Simulation summary

| crystal | space group | case | measured | theory | remark | result |
|---|---|---|---|---|---|---|
| Co3PtNi2 | P3m1 | - | - | SevenNet-l3i5 (machine-learned potential) | without LO-TO splitting | maximum zone-center phonon frequency (no LO-TO splitting) 328 cm⁻¹ |
| langasite-type Sr₃Fe₃Si₂SbO₁₄ | - | UUD spin structure | Sr3Fe3Si2SbO14 (P321): ordered moment 4.31 μB (for Fe, 1.8 K, neutron powder diffraction) | r2SCAN | - | largest on-site spin moment 3.732 μB; energy referenced to the calculation started from parallel spins -24.04 meV per Fe atom |
| MnSe | P-3m1 | - | MnSe (Fm-3m): refractive index 3.12 (at 589 nm) | HSE06+BSE | - | spectral reflectance at 589 nm 20.31 %; RI at 589 nm 2.641 |
| LaV₂ | P6/mmm | - | - | r2SCAN | not the ground state; doubtful | theoretical bandgap energy 0.0 eV |
| HfAu2 | I4/mmm | at 6 GPa | - | PBEsol | - | N(E) within ~0.2 eV of EF 0.459 states/eV per atom; mean carrier speed at the Fermi energy 2.988 10⁵ m/s |
| MgMoIr₂ | P4/mmm | - | - | optB88-vdW | - | theoretical bandgap energy 0.0 eV |
| Rb₂SI₄ | I4/mmm | - | - | AM05 | without LO-TO splitting | maximum zone-center phonon frequency (no LO-TO splitting) 202 cm⁻¹ |
| Pt₃Cu₄ | R3m | (101̄0) biaxial strain, ε = +3% | - | EAM (force field) | - | average volume per atom 13 Å³/atom |
| NiCo₆In | P4/mmm | - | - | PBEsol | - | compression modulus 198 GPa |
| MnCo₂Zn | Fm3̄m | - | - | PBEsol | - | net magnetization 0.8 μB/atom |
| Y₃AlO₆ | R3 | - | - | PBEsol | - | modulus of rigidity (Hill average) 70.69 GPa; VRH-averaged elastic modulus E 183.8 GPa; C11 295.9 GPa; C12 148.0 GPa; C13 95.64 GPa |
| RuAg₂Cu₃ | P3m1 | (0001) biaxial strain, ε = +2.4% | - | PBEsol | doubtful | largest on-site spin moment 0.590 μB; E_strain 14.65 meV per atom |
| TiSe | Pnma | +1.6% strain along [001], no Poisson relaxation | - | PBEsol | - | N(E) within ~0.2 eV of EF 0.554 states/eV per atom; E_strain 2.233 meV per atom; uniaxial normal stress (compression negative) 2.855 GPa |
| SnC | R3m | - | - | PBEsol | - | harmonic average of the effective mass of holes over crystal directions 0.220 mₑ |
| ScHfSn | P4/nmm | - | - | PET-MAD-S 1.6 (machine-learned potential) | - | modulus of rigidity (Hill average) 47.10 GPa; VRH-averaged elastic modulus E 117.5 GPa; C11 121.1 GPa; C12 66.41 GPa; C13 39.50 GPa; C33 164.6 GPa |
| ReMo2PtSe8 | P2/m | - | - | LDA | doubtful: it includes the strain energy of another functional's geometry | ΔHf -0.2 eV atom⁻¹ |